DFT results

| Formula | Symmetry | Case | Theory | Remark | Result | measured |
|---|---|---|---|---|---|---|
| Li2Cu6ZrTiTe8 | F-43m | - | PBEsol0 | - | calculated energy band gap 2.56 eV | - |
| ordered In0.6Al0.4Sb | R3m | - | r2SCAN meta-GGA | - | calculated direct gap Eg,dir 0.659 eV | - |
| dibarium nitride (Ba2N) | R-3m | (10-11) facet, 10.1-Å-thick slab | r2SCAN meta-GGA | - | avg. NN distance rNN 2.647 Å; separation of the film's two opposite outermost atomic planes 8.249 Å; shortest interatomic contact 2.586 Å | - |
| YRu2Zn2C | P4/mmm | N substituting for C, 1 in 4 | r2SCAN meta-GGA | - | lattice parameter a 4.069 Å; lattice parameter c 5.407 Å; average distance from the dopant site to its 4 nearest neighbors 2.070 Å; volumetric strain based on volume per atom -0.212 % | - |
| ScTa4Fe5 | P4/mmm | (101) facet, 8.9-Å-thick slab | r2SCAN meta-GGA | - | N(E) within ~0.2 eV of EF 0.719 states/eV per atom; spin polarisation of the electronic states near the Fermi level 25.48 %; maximum spin magnetic moment on a single atom 2.972 μB | - |
| RuTlF6 | R-3m | (11-20) facet, 15.5-Å-thick slab | SCAN+rVV10 | - | electron affinity 6.72 eV | - |
| pyrite-type SiN2 | - | (110) facet, 9.4-Å-thick slab | r2SCAN meta-GGA | - | calculated direct gap Eg,dir 1.161 eV | - |
| Ba2Fe2OSe2F2 | I4/mmm | (100) facet, 8.2-Å-thick slab | DFT (PBEsol) | - | N(E) within ~0.2 eV of EF 0.536 states/eV per atom; maximum spin magnetic moment on a single atom 3.105 μB | - |
| Sc3HfPd4 | R-3m | W dopant on a Hf site, sublattice concentration 1/4 | r2SCAN meta-GGA | - | lattice parameter a 4.650 Å; lattice parameter c 22.76 Å; average distance from the dopant site to its 8 nearest neighbors 2.981 Å; volumetric strain based on volume per atom -1.686 % | - |
| CoPt3Al4 | Im-3m | - | PET-OMat-S (machine-learned potential) | - | vt (polycrystal) 2.030 km s⁻¹; elastic Debye temperature θD 282.4 K | - |
| CaAgSeCl | R-3m | Cd dopant on an Ag site, sublattice concentration 1/8 | rVV10 | doubtful: the moment doesn't fit the electron count, so bands are partly filled on this k-mesh | calculated largest gap near EF 1.087 eV; calculated HOMO-LUMO gap 0.000 eV | - |
| In4GaAs5 | R3m | - | LAK | - | calculated direct gap Eg,dir 0.378 eV | In0.8Ga0.2As (alloy, zinc blende, F-43m): band gap = 0.51 eV (film, 300 K, photoluminescence) |
| C15 RbBi2 | - | In dopant on a Bi site, sublattice concentration 1/16 | r²SCAN+rVV10 | doubtful: the k-mesh, or the interpolation on it, may be too coarse | N(E) within ~0.4 eV of EF 0.309 states/eV per atom | - |
| MnCoPd6 | P4/mmm | neutral vacancy on the Pd sublattice (next to 4 Mn and 8 Pd), 32-atom host supercell | PBEsol+DMFT | - | largest screened d-shell local moment in the paramagnetic phase 4.183 μB; largest instantaneous d-shell moment m_inst 4.255 μB | - |
| ordered Cd0.125Zn0.875S | Pm | Se dopant on a S site (site 6 of 8), sublattice concentration 1/16 | DFT (PBEsol) | - | energy of substitution 0.40 eV | - |
| VRhMn2Se8 | P-1 | - | BEEF-vdW | doubtful: it includes the strain energy of another functional's geometry | heat of formation -0.46 eV/atom | - |
| SrMnF6 | R-3m | - | PBEsol+DMFT | - | largest screened d-shell local moment in the paramagnetic phase 2.949 μB; largest instantaneous d-shell moment m_inst 3.100 μB | - |
| Pd2BiO4 | P-1 | Sn dopant on a Bi site, sublattice concentration 1/4 | DFT (PBEsol) | - | energy of substitution 0.08 eV | - |
| Cs2BaCd2Te4 | C2/m | (010) facet, 7.1-Å-thick slab | DFT (PBEsol) | - | electron affinity 2.85 eV | - |
| KAgCdS2 | P2/c | neutral vacancy on the Cd sublattice, 30-atom supercell, referenced to the pure elements | r2SCAN meta-GGA | - | defect formation energy 2.76 eV | - |
| PtAg3 | Pm-3m | - | r2SCAN meta-GGA | - | lattice parameter a 4.054 Å | - |
| HfTiPt2Se8 | C2 | two-dimensional structure, 2L | rVV10 | doubtful: the cells may differ in a second way, such as a distortion that only some of them made, so their differences needn't come from the stated change | avg. NN distance rNN 2.542 Å | - |
| AsP | C2/m | - | HSE06+D3(BJ) | - | N(E) within ~0.2 eV of EF 0.127 states/eV per atom | - |
| Mg2GeO4 | Fd-3m | - | HSE06 hybrid DFT | - | lattice parameter a 8.241 Å; calculated density 4.397 g/cm³; avg. NN distance rNN 1.859 Å; mean nearest-neighbour (NN) distance of germanium for a coordination number of 4 1.777 Å | a = 8.255 Å (spinel, high-pressure form), density = 4.38 g/cm³ (spinel) |
| HfSn2GeO8 | Cmmm | (100) facet, 9.9-Å-thick slab | HISS+SOC | - | calculated direct gap Eg,dir 3.627 eV | - |
| silver gallate (AgGaO2) | Pna21 | Cd dopant on a Ga site, sublattice concentration 1/8 | r2SCAN meta-GGA | - | lattice parameter a 5.602 Å; b-axis length 7.145 Å; lattice parameter c 5.529 Å; average distance from the dopant site to its 4 nearest neighbors 2.164 Å; volumetric strain based on volume per atom 1.398 % | - |
| Cu2CdSnS3Se | Cm | neutral vacancy on the S sublattice (site 1 of 2), 32-atom supercell, referenced to the pure elements | r2SCAN meta-GGA | - | defect formation energy 1.81 eV | - |
| wadsleyite (dimagnesium silicate) | - | Ti dopant on a Mg site (site 1 of 3), sublattice concentration 1/8 | HSE06 hybrid DFT | - | calculated largest gap near EF 3.928 eV; calculated HOMO-LUMO gap 2.182 eV; total spin magnetic moment of the cell 2 μB; maximum spin magnetic moment on a single atom 1.406 μB | undoped Mg2SiO4 (forsterite, Pnma): band gap = 8.7 eV (300 K, normal-incidence specular reflectance) |
| NbVRu2 | P4/mmm | (110) facet, 6.2-Å-thick slab | HISS | - | electron work function 4.71 eV | - |
| SbVO4 | P21/c | - | r2SCAN meta-GGA | not the ground state; without LO-TO splitting | highest phonon wavenumber at q = 0 (without LO–TO splitting) 767 1/cm | - |
| TaCo3 | I4/mmm | - | HSE06 hybrid DFT | doubtful: it includes the strain energy of another functional's geometry | heat of formation 0.31 eV/atom | - |
| ScIrCoGa | F-43m | - | BEEF-vdW | - | N(E) within ~0.2 eV of EF 0.261 states/eV per atom; mean Fermi velocity ⟨vF⟩ 3.189 10⁵ m/s | - |